DFT results

crystal  symmetry  case  theory  remark  result  observed
EuGaAl3  I-4m2  (001)-plane biaxial strain: -1%  PBEsol  -  lattice constant a 4.269 Å; lattice parameter c 11.01 Å; calculated density 5.010 g/cm3; average nearest-neighbor distance 2.701 Å; shortest Al–neighbor distance in the first coordination shell 2.511 Å; longest Al–neighbour distance in the first coordination sphere 2.607 Å  -
cubic lanthanum aluminate  Pm-3m  -  r2SCAN  -  calculated band-gap energy 3.90 eV  LaAlO3 (R-3c): band gap 5.6 eV (single crystal, optical measurement)
YTaO4  P-4m2  -  PBE  -  hole effective mass (harmonic mean over directions) 1.410 m0  -
MnGa2Se4  I-42m  -  PBE  not the ground state  lattice constant a 5.531 Å; lattice parameter c 11.70 Å; calculated density 4.737 g/cm3; average nearest-neighbor distance 2.474 Å  -
Cu2InGaO4  C2/m  -  MACE-MPA-0 (machine-learned potential)  -  cell volume per atom 12.9 Å³/atom  -
LuYAl2O6  I-42m  -  SevenNet-0+D3(BJ) (machine-learned potential)  -  min. optical phonon freq. at Γ (imag. as negative) -174.0 cm⁻¹  -
rock-salt titanium carbide  Fm-3m  under 8 GPa  r2SCAN  -  density of states N(E) averaged over approximately E_F ± 0.2 eV 0.127 states/eV per atom; melting point 3481 K  TiC (B1 (NaCl), Fm-3m) at ambient pressure: melting point 3067 °C (MC_x)
LiPdGa2  Fm-3m  under 10 GPa  r2SCAN  -  cell volume per atom 13.1 Å³/atom  LiPdGa2 (Fm-3m) at ambient pressure: volume 13.87 Å³/atom (diffraction)
Co3PdSi8  Pmmm  -  PBEsol  -  calculated band-gap energy 0.00 eV  -
In2NAs  Pmn2_1  at the lattice parameters of In2NSb  rSCAN  -  density of states N(E) averaged over approximately E_F ± 0.2 eV 0.269 states/eV per atom  -
GeSi3C3Sn  P3m1  uniaxial strain ∥ [1-100]: -1%  MACE-MPA-0 (machine-learned potential)  doubtful: it relaxed to a cell whose proportions differ from the given one's by over 8%  E(ε) − E(0) 0.579 meV per atom; σ (uniaxial, tension positive) -1.298 GPa  -
ordered Cd0.75Zn0.25S  P-43m  (001)-plane biaxial strain: -0.5%  PET-OMat-S (machine-learned potential)  -  min. optical phonon freq. at Γ (imag. as negative) 55.77 cm⁻¹  -
KLaZr2O6  I-42m  (001)-plane biaxial strain: -0.8%  PBE  -  out-of-plane strain ε_⊥ for the (001) orientation 0.555 %  -
ThDy  Pm-3m  -  SevenNet-0 (machine-learned potential)  not the ground state  E_f 0.11 eV per atom  -
iridium  -  -  PBE  -  stiffness matrix element C44 256.1 GPa  C44 256 GPa (single crystal, 300 K)
kesterite-type CZTSe  -  (001)-plane biaxial strain: -0.75%  PBEsol  -  out-of-plane strain ε_⊥ for the (001) orientation 0.966 %  -